| Formula | Space group | Functional | Remark | Result | lab value |
|---|---|---|---|---|---|
| HgZnSSe | #186 | Stillinger-Weber (force field) | - | C44 25.63 GPa; Poisson's ratio (Hill) 0.323; longitudinal sound speed in the polycrystalline material 4.077 km/s; transverse elastic wave velocity in the polycrystal 2.083 km/s; Debye characteristic temperature from elastic data 240.9 K | - |
| Ga7P3Bi2Sb2 | #160 | DFT-PBEsol | - | C44 25.99 GPa; Poisson's ratio (Hill) 0.288; longitudinal sound speed in the polycrystalline material 4.037 km/s; transverse elastic wave velocity in the polycrystal 2.202 km/s; Debye characteristic temperature from elastic data 248.1 K | - |
| Zr2InS | #160 | PET-MAD-S 1.6 (machine-learned potential) | doubtful: it relaxed to a cell whose proportions differ from the given one's by over 8% | C44 70.40 GPa; Poisson's ratio (Hill) 0.331; longitudinal sound speed in the polycrystalline material 5.066 km/s; transverse elastic wave velocity in the polycrystal 2.545 km/s; Debye characteristic temperature from elastic data 310.0 K | - |
| Sc2AgSn | #225 | DFT (LDA) | - | C44 59.12 GPa; Poisson's ratio (Hill) 0.355 | - |
| SrPdP | #109 | MACE-MPA-0 (machine-learned potential) | - | C44 29.25 GPa; Poisson's ratio (Hill) 0.310; longitudinal sound speed in the polycrystalline material 4.494 km/s; transverse elastic wave velocity in the polycrystal 2.357 km/s; Debye characteristic temperature from elastic data 279.7 K | - |
| Sc3GaAlN5 | I4mm | PET-MAD-S 1.6 (machine-learned potential) | - | C44 180.6 GPa; Poisson's ratio (Hill) 0.188; longitudinal sound speed in the polycrystalline material 9.351 km/s; transverse elastic wave velocity in the polycrystal 5.797 km/s; Debye characteristic temperature from elastic data 870.5 K | - |
| RuCuIn | P4/nmm | PET-MAD-S 1.6 (machine-learned potential) | - | C44 67.19 GPa; Poisson's ratio (Hill) 0.312; longitudinal sound speed in the polycrystalline material 4.628 km/s; transverse elastic wave velocity in the polycrystal 2.419 km/s; Debye characteristic temperature from elastic data 325.5 K | - |
| Pb2P2Te5 | #164 | rVV10 | - | C44 38.50 GPa; Poisson's ratio (Hill) 0.249 | - |
| ZrSc7As4 | #121 | PET-OMat-S (machine-learned potential) | - | C44 51.69 GPa; Poisson's ratio (Hill) 0.254; longitudinal sound speed in the polycrystalline material 5.648 km/s; transverse elastic wave velocity in the polycrystal 3.242 km/s; Debye characteristic temperature from elastic data 393.6 K | - |
| Ca2AgInTe4 | #121 | DFT-PBEsol | - | C44 -0.73 GPa | - |
| ScAsSe | I4/mmm | SOGGA11 | - | C44 34.56 GPa; Poisson's ratio (Hill) 0.271; longitudinal sound speed in the polycrystalline material 5.420 km/s; transverse elastic wave velocity in the polycrystal 3.036 km/s; Debye characteristic temperature from elastic data 373.2 K | - |
| PtAl4Ge | #123 | PET-OMat-S (machine-learned potential) | - | C44 42.04 GPa; Poisson's ratio (Hill) 0.360; longitudinal sound speed in the polycrystalline material 4.621 km/s; transverse elastic wave velocity in the polycrystal 2.162 km/s; Debye characteristic temperature from elastic data 275.3 K | - |
| Cd4Hg3S6Se | #160 | PET-MAD-S 1.6+D3(BJ) (machine-learned potential) | - | C44 10.82 GPa; Poisson's ratio (Hill) 0.400; longitudinal sound speed in the polycrystalline material 3.520 km/s; transverse elastic wave velocity in the polycrystal 1.439 km/s; Debye characteristic temperature from elastic data 164.2 K | - |
| Ca2IrZnC | #123 | PET-OMat-S (machine-learned potential) | - | C44 25.90 GPa; Poisson's ratio (Hill) 0.264; longitudinal sound speed in the polycrystalline material 4.701 km/s; transverse elastic wave velocity in the polycrystal 2.663 km/s; Debye characteristic temperature from elastic data 323.7 K | - |
| Zn3STe2 | P3m1 | PET-OMat-S (machine-learned potential) | - | C44 20.73 GPa; Poisson's ratio (Hill) 0.288; longitudinal sound speed in the polycrystalline material 3.965 km/s; transverse elastic wave velocity in the polycrystal 2.165 km/s; Debye characteristic temperature from elastic data 241.6 K | - |
| MnFe2Co | #139 | MEAM (force field) | - | C44 94.29 GPa; Poisson's ratio (Hill) 0.352; longitudinal sound speed in the polycrystalline material 5.730 km/s; transverse elastic wave velocity in the polycrystal 2.736 km/s; Debye characteristic temperature from elastic data 403.8 K | - |
| HfTi5C6 | #164 | PET-OMat-S (machine-learned potential) | - | C44 167.8 GPa; Poisson's ratio (Hill) 0.225; longitudinal sound speed in the polycrystalline material 8.438 km/s; transverse elastic wave velocity in the polycrystal 5.025 km/s; Debye characteristic temperature from elastic data 753.5 K | - |
| HfTaInAl | #99 | PET-OMat-S (machine-learned potential) | - | C44 69.86 GPa; Poisson's ratio (Hill) 0.326; longitudinal sound speed in the polycrystalline material 4.091 km/s; transverse elastic wave velocity in the polycrystal 2.079 km/s; Debye characteristic temperature from elastic data 259.2 K | - |
| CaZnSi2N4 | #82 | SevenNet-0 (machine-learned potential) | - | C44 101.9 GPa; Poisson's ratio (Hill) 0.315; longitudinal sound speed in the polycrystalline material 7.651 km/s; transverse elastic wave velocity in the polycrystal 3.973 km/s; Debye characteristic temperature from elastic data 585.4 K | - |
| Zr3CN2 | #164 | PET-OMAD-S (machine-learned potential) | - | C44 171.7 GPa; Poisson's ratio (Hill) 0.240; longitudinal sound speed in the polycrystalline material 7.663 km/s; transverse elastic wave velocity in the polycrystal 4.482 km/s; Debye characteristic temperature from elastic data 644.5 K | - |
| thallium hexafluoroantimonate | #148 | PET-MAD-S 1.6 (machine-learned potential) | - | C44 6.56 GPa; Poisson's ratio (Hill) 0.270; longitudinal sound speed in the polycrystalline material 2.436 km/s; transverse elastic wave velocity in the polycrystal 1.368 km/s; Debye characteristic temperature from elastic data 179.3 K | - |
| Mo7Ag | #123 | EAM (force field) | - | C44 106.5 GPa; Poisson's ratio (Hill) 0.287; longitudinal sound speed in the polycrystalline material 5.998 km/s; transverse elastic wave velocity in the polycrystal 3.276 km/s; Debye characteristic temperature from elastic data 432.5 K | - |
| rhodium | - | DFT-PBEsol | - | C44 213.6 GPa; Poisson's ratio (Hill) 0.253; longitudinal sound speed in the polycrystalline material 6.481 km/s; transverse elastic wave velocity in the polycrystal 3.728 km/s; Debye characteristic temperature from elastic data 517.8 K | C44 = 184 GPa (fcc, 300 K), Poisson's ratio = 0.27, longitudinal speed of sound = 6 km/s (polycrystal), transverse speed of sound = 3.64 km/s, Debye temperature = 480 K (fcc) |
| Ge3S5Te | P31m | rVV10 | - | C44 7.56 GPa; Poisson's ratio (Hill) 0.315 | - |
| CdAlSbSe | R3m | SevenNet-l3i5 (machine-learned potential) | - | C44 13.83 GPa; Poisson's ratio (Hill) 0.336; longitudinal sound speed in the polycrystalline material 3.680 km/s; transverse elastic wave velocity in the polycrystal 1.828 km/s; Debye characteristic temperature from elastic data 196.5 K | - |
| Ag2ZnSiS4 | I-4 | PET-MAD-S 1.6 (machine-learned potential) | - | C44 16.38 GPa; maximum zone-centre phonon frequency ω_max of the modelled cell 473.4 cm-1; Poisson's ratio (Hill) 0.387; longitudinal sound speed in the polycrystalline material 4.360 km/s; transverse elastic wave velocity in the polycrystal 1.872 km/s; Debye characteristic temperature from elastic data 229.0 K | - |
| ScInWO6 | P-31c | MACE-MPA-0+D3(BJ) (machine-learned potential) | - | C44 71.07 GPa; Poisson's ratio (Hill) 0.302; longitudinal sound speed in the polycrystalline material 6.161 km/s; transverse elastic wave velocity in the polycrystal 3.283 km/s; Debye characteristic temperature from elastic data 474.0 K | - |
| HfNbGe2 | #166 | PET-MAD-S 1.6 (machine-learned potential) | - | C44 116.5 GPa; Poisson's ratio (Hill) 0.326; longitudinal sound speed in the polycrystalline material 4.787 km/s; transverse elastic wave velocity in the polycrystal 2.430 km/s; Debye characteristic temperature from elastic data 305.5 K | - |
| YCuTe2 | P-3m1 | DFT-PBEsol | - | C44 30.83 GPa; Poisson's ratio (Hill) 0.316; longitudinal sound speed in the polycrystalline material 3.792 km/s; transverse elastic wave velocity in the polycrystal 1.968 km/s; Debye characteristic temperature from elastic data 225.4 K | - |
| MgCdSeTe | #160 | PET-OMAD-S (machine-learned potential) | - | C44 10.74 GPa; Poisson's ratio (Hill) 0.363; longitudinal sound speed in the polycrystalline material 3.495 km/s; transverse elastic wave velocity in the polycrystal 1.622 km/s; Debye characteristic temperature from elastic data 174.5 K | - |
| OsAgO4 | #82 | DFT-PBEsol | - | C44 2.47 GPa; largest atomic spin magnetic moment 0.249 μB | - |
| Ga2Al3N5 | #160 | PET-OMAD-S (machine-learned potential) | - | C44 93.23 GPa; Poisson's ratio (Hill) 0.260; empirical-model Hv 16.33 GPa; longitudinal sound speed in the polycrystalline material 8.663 km/s; transverse elastic wave velocity in the polycrystal 4.932 km/s; Debye characteristic temperature from elastic data 737.3 K | - |